DFT results

According to PET-OMAD-S (machine-learned potential), ZnMgNa2As2 in P-4m2 has a single-crystal elastic constant C44 of 18.90 GPa, a Poisson's ratio (Voigt–Reuss–Hill average) of 0.252, a longitudinal sound velocity v_l (polycrystalline) of 4.181 km/s, an aggregate shear-wave velocity V_S of 2.408 km/s and a Debye temperature Θ_D from the average sound velocity of 287.6 K.
According to DFT-PBEsol, Zr3C in C2/m has a mean density of states in a window of roughly ±0.4 eV centred on E_F of 0.857 states/eV per atom.
According to AM05, AuScO2 in P6_3/mmc (+1% equibiaxial strain in (0001)) has a calculated E_gap of 2.01 eV.
According to DFT-PBEsol, α-Hf has a ρλ figure of merit for basal-plane transport of 15.01 10⁻¹⁶ Ω m² and a (ρλ)_c of 11.54 10⁻¹⁶ Ω m².
According to DFT-r2SCAN, CdPb2S3 in Immm has an enthalpy of formation of -0.69 eV per atom.
According to r2SCAN+D3(BJ), Bi2STeCl2 in P3m1 (ε_[0001] = +2%, uniaxial) has a calculated E_gap of 1.28 eV.
According to PET-OMat-S (machine-learned potential), MnNaSe2 in I-4m2 has a single-crystal elastic constant C44 of 3.56 GPa, a Poisson's ratio (Voigt–Reuss–Hill average) of 0.418, a longitudinal sound velocity v_l (polycrystalline) of 3.116 km/s, an aggregate shear-wave velocity V_S of 1.167 km/s and a Debye temperature Θ_D from the average sound velocity of 137.2 K.
At the optB88-vdW level, SnCdSe2 in P63mc shows a calculated E_gap of 0.50 eV.
At the DFT (LDA) level, ZrPtZn2 in Cmcm (remark: doubtful: it includes the strain energy of another functional's geometry) shows an enthalpy of formation of -0.65 eV per atom.
At the r2SCAN+SOC level, ordered Ga0.25In0.75As in P2/m shows a mean density of states in a window of roughly ±0.2 eV centred on E_F of 0.364 states/eV per atom.
At the DFT-HSE06 level, L12 Ni3Fe in Pm-3m (-1% uniaxial strain along [110]) shows a magnetic moment per atom of 1.52 μB per atom. Experimentally, unstrained Ni3Fe (Pm-3m) has a saturation moment per atom of 1.183 μB (magnetic induction).
At the r2SCAN+D3(BJ) level, Al3Ga2In2As7 in R3m shows an orientationally averaged effective hole mass (harmonic average) of 0.205 m_e.
According to DFT (LDA), Sn3Pb3Se2S4 in P1 has an atomic volume of 25.9 A^3/atom.
According to PET-OMat-S (machine-learned potential), Ga2In2Mg4SrBa in Amm2 has an enthalpy of formation of -0.31 eV per atom.
At the BEEF-vdW level, Al3VO4Cl4 in Fmm2 (on the lattice of Sc3VO4Cl4) shows a magnetic moment per atom of 0.17 μB per atom.
At the GW (G0W0@PBE) level, Ti2PbO5 in Pmmn (at a pressure of 3 GPa) shows a calculated smallest valence-to-conduction band gap at the same k-point of 4.081 eV.